Calculated properties

HISS run on HgMoF6 (R-3m) finished: volume = 29 Å³/atom
PET-MAD-S 1.6 (machine-learned potential) run on Y4HfRu (#123) finished: volume = 27 Å³/atom
MS-PBEl run on Ti6N (#162), ε_biax = +1% in the (0001) plane finished: volume = 16 Å³/atom
PBEsol run on Ba2NiCuAs2 (#187) finished: volume = 24 Å³/atom
mBEEF run on hexagonal barium iodide finished: volume = 45 Å³/atom; vs expt.: BaI2 (Pnma): volume 42.18 Å³/atom (diffraction)
PET-OMat-S+D3(BJ) (machine-learned potential) run on CuIn3P2Te2 (P-4m2) finished: volume = 28 Å³/atom
PBEsol run on Ni4GaGe3 (#229) finished: volume = 12 Å³/atom
PBEsol run on MgGa2Se3Te (#1), uniaxial strain ∥ [010]: +1.5% finished: volume = 27 Å³/atom
PBEsol run on ordered Cd0.6Hg0.4S0.8Te0.2 (#44), at 1 GPa finished: volume = 26 Å³/atom
r2SCAN run on Zr2NiSi (P21/m) finished: volume = 17 Å³/atom
PBEsol run on ZrO2 (P42/nmc), +1% biaxial strain in the (100) plane finished: volume = 11 Å³/atom; vs expt.: unstrained ZrO2 (P42/nmc): volume 11.16 Å³/atom (diffraction)
r2SCAN run on In2Ga4Sb5P (#8) finished: volume = 29 Å³/atom
PBEsol run on TiNbW2N4 (Pmm2) finished: volume = 10 Å³/atom
PET-MAD-S 1.6 (machine-learned potential) run on Cs2NaAlBr3F3 (#42) finished: volume = 27 Å³/atom
LDA run on ordered CdS0.25Se0.5Te0.25 (#160) finished: volume = 28 Å³/atom
PBEsol run on Mg3STe2 (P-3m1) finished: volume = 23 Å³/atom
SOGGA11 run on TaTiNbAu (#99) finished: volume = 18 Å³/atom
HSE06 run on cobalt diboride (#59) finished: volume = 8 Å³/atom
rVV10 run on MnTe2 (P-3m1) finished: volume = 27 Å³/atom; vs expt.: MnTe2 (Pa-3): volume 27.89 Å³/atom (diffraction)
LAK run on B2 VRu (Pm-3m), +4.5% uniaxial strain along [111] finished: volume = 14 Å³/atom; vs expt.: unstrained VRu (Pm-3m): volume 13.50 Å³/atom (diffraction)
PBEsol run on ZrAg2Au (#139) finished: volume = 18 Å³/atom
r2SCAN+D4 run on ordered Cs0.25K0.75Cl (#65) finished: volume = 34 Å³/atom
r2SCAN+D3(BJ)-ATM+SOC run on Xe (Pm-3n) finished: volume = 66 Å³/atom
rVV10 run on Sn3S4Te2 (P3m1) finished: volume = 27 Å³/atom
r2SCAN+D3(BJ) run on BiAlO3 (#148) finished: volume = 14 Å³/atom
SevenNet-l3i5 (machine-learned potential) run on RbMgZnBO3Br2 (#146) finished: volume = 25 Å³/atom
LDA run on Na2GeBr4 (Cmmm) finished: volume = 27 Å³/atom
optB88-vdW run on PoTeSe4 (P2/m) finished: volume = 29 Å³/atom
r2SCAN run on Mg2PtZn (P63/mmc) finished: volume = 18 Å³/atom
r2SCAN run on Zr5Ru (#65) finished: volume = 21 Å³/atom
mBEEF run on ScHfIrPd (#216) finished: volume = 17 Å³/atom
r2SCAN+D3(BJ)-ATM run on CsInRuH6 (#149) finished: volume = 14 Å³/atom